DFT (r2SCAN) run on InVNAs (P3m1) (remark: doubtful) finished: ρ_calc = 6.102 g/cm3, ⟨dNN⟩ = 2.178 Å, a = 3.039 Å, lattice constant c = 8.668 Å, average distance from the V site to its 3 nearest neighbors = 1.882 Å
DFT (PBEsol) run on B1 MgO, ε_biax = +1% in the (110) plane finished: ρ_calc = 3.532 g/cm3, ⟨dNN⟩ = 2.111 Å, smallest first-neighbour distance of magnesium = 2.111 Å, longest Mg bond length in the first coordination shell = 2.126 Å, perpendicular strain ε⊥ along the (110) normal = -0.396 %; vs experimental value: unstrained MgO (periclase, Fm-3m): density 3.56 g/cm³ (listed as specific gravity)
DFT (PBEsol) run on Mg₄Ni₃AgSb₄ (P-43m) finished: ρ_calc = 6.280 g/cm3, ⟨dNN⟩ = 2.627 Å, a = 6.123 Å, average bond length from Ni to its 8 closest atoms = 2.625 Å, average bond length from Ag to its 8 closest atoms = 2.734 Å
DFT (PBEsol) run on ordered Sc₀.₅Al₀.₅N (C2/m) finished: ρ_calc = 3.623 g/cm3, ⟨dNN⟩ = 1.973 Å, a = 10.49 Å, unit cell dimension b = 3.466 Å, lattice constant c = 6.167 Å, conventional unit-cell parameter β = 125.2 degrees
DFT (PBEsol) run on zircon-type ScAsO4 (I41/amd) finished: ρ_calc = 4.385 g/cm3, ⟨dNN⟩ = 1.779 Å, a = 6.739 Å, lattice constant c = 6.132 Å, average distance from the Sc site to its 8 nearest neighbors = 2.219 Å; vs experimental value: a = 6.72, c = 6.112 Å (zircon type)
DFT (PBEsol) run on CsCl-type YTl (Pm-3m) finished: ρ_calc = 9.384 g/cm3, ⟨dNN⟩ = 3.230 Å, a = 3.730 Å, average distance from the Y site to its 8 nearest neighbors = 3.230 Å; vs experimental value: a = 3.751 Å (diffraction)
DFT (PBEsol) run on HfNiGe (F-43m) finished: ρ_calc = 10.64 g/cm3, ⟨dNN⟩ = 2.504 Å, a = 5.783 Å, average distance from the Hf site to its 4 nearest neighbors = 2.504 Å
DFT (PBEsol) run on TaHfC₂ (R-3m) finished: ρ_calc = 13.82 g/cm3, ⟨dNN⟩ = 2.245 Å, a = 3.190 Å, lattice constant c = 15.69 Å, average distance from the Hf site to its 6 nearest neighbors = 2.286 Å; vs experimental value: Ta0.5Hf0.5C (alloy, rock salt, Fm-3m): density 13.6 g/cm³ (X-ray diffraction)